First-principles data

GFN1-xTB (tight binding) gives SnTi$_3$S$_8$ (space group P$\bar{4}$) (remark: doubtful: it relaxed to a cell whose proportions differ from the given one's by over 8%; without LO-TO splitting) a highest zone-center phonon of 463 cm⁻¹.
As measured, unstrained InSe (γ (3R), R3m) has a highest zone-centre phonon of 225 cm⁻¹ (single crystal, A1 nonpolar mode, Raman scattering). CHGNet 0.3.0+D3(BJ) (machine-learned potential) predicts that InSe (space group R3m) (ε$_{biax}$ = +1.5% in the (0001) plane, all other strains zero) (remark: without LO-TO splitting) has a highest zone-center phonon of 159 cm⁻¹.
Stillinger-Weber (force field) predicts that CdHgS2 (space group P-4m2) (+2% uniaxial strain along [110], other dimensions held) (remark: without LO-TO splitting) has a highest zone-center phonon of 362 cm⁻¹.
MACE-MPA-0 (machine-learned potential) gives ordered Ga$_{0.75}$Al$_{0.25}$As (space group Cm) (remark: without LO-TO splitting) a highest zone-center phonon of 332 cm⁻¹.
GGA-PBE predicts that rock-salt YTe (remark: without LO-TO splitting) has a highest zone-center phonon of 165 cm⁻¹.
In experiments on unstrained AlAs (zinc blende, F-43m), the highest zone-centre phonon is 363 cm⁻¹ (Raman). GFN1-xTB (tight binding) predicts that wurtzite AlAs (ε_[1$\bar{1}$00] = -0.75%, uniaxial) (remark: without LO-TO splitting) has a highest zone-center phonon of 345 cm⁻¹.
In experiments on unstrained ZnO (P63mc), the highest zone-centre phonon is 551.7 cm⁻¹ (single crystal, 10 K, inelastic neutron scattering). RPBE predicts that B3 ZnO (ε$_{biax}$ = +2% in the (111) plane, all other strains zero) (remark: without LO-TO splitting) has a highest zone-center phonon of 321 cm⁻¹.
In the lab, Sb2Te3 (R-3m) shows a highest zone-centre phonon of 165 cm⁻¹ (rhombohedral, Raman spectroscopy). PET-OMAD-S+D3(BJ) (machine-learned potential) gives Sb$_2$Te$_3$ (space group R$\bar{3}$m) (remark: without LO-TO splitting) a highest zone-center phonon of 163 cm⁻¹.
When ZrC (Fm-3m) at ambient pressure is measured, the zone-centre TO phonon is 13 THz, or 434 cm⁻¹ (zone-centre optical mode, TO and LO not distinguished). GGA-PBE gives rock-salt ZrC (space group Fm$\bar{3}$m) (at 5 GPa) (remark: without LO-TO splitting) a highest zone-center phonon of 440 cm⁻¹.
Measurements on InN (F-43m) find a highest zone-centre phonon of 457 cm⁻¹ (film, Raman scattering). PBE+rVV10L predicts that rock-salt InN (space group Fm$\bar{3}$m) (at 6 GPa) (remark: without LO-TO splitting) has a highest zone-center phonon of 299 cm⁻¹.
BLYP gives CaZrP2 (space group R-3m) (remark: without LO-TO splitting) a highest zone-center phonon of 316 cm⁻¹.
MACE-MPA-0 (machine-learned potential) predicts that Ta$_2$VAl$_9$ (space group Fmmm) (remark: without LO-TO splitting) has a highest zone-center phonon of 379 cm⁻¹.